DFT results

## Na2H(OH) [Cm]
r²SCAN results
average volume per atom: 11.3 Å³ per atom

## Co₂Be₃ [R3̄m]
r²SCAN results
average volume per atom: 8.6 Å³ per atom

## Ti₂Nb₃Ga₃ [I4/m]
r²SCAN results
average volume per atom: 16.6 Å³ per atom

## ordered Mg₀.₅Hg₀.₅P₂ [Pc]
r²SCAN+rVV10 results
average volume per atom: 22.8 Å³ per atom

## t-barium tetrafluorostannate
r²SCAN+rVV10 results
average volume per atom: 16.7 Å³ per atom

## ordered ZnSnSb₀.₅P₁.₅ [Pmm2]
r²SCAN+rVV10 results
average volume per atom: 24.3 Å³ per atom

## Au₄Zn₃Al₅ [P4̄3m]
r²SCAN results
average volume per atom: 18.1 Å³ per atom

## LaRu₄B₄ [P4₂/n]
r²SCAN results
average volume per atom: 12.7 Å³ per atom
expt.: volume 12.68 Å³/atom (diffraction)